According to rVV10, C10H6Cl2N2S2 (P-1) (at 2 GPa) has a mean atomic volume of 11.1 Å^3/atom. As measured, C10H6Cl2N2S2 (P-1) at ambient pressure has a volume of 12.72 Å³/atom (153 K, diffraction).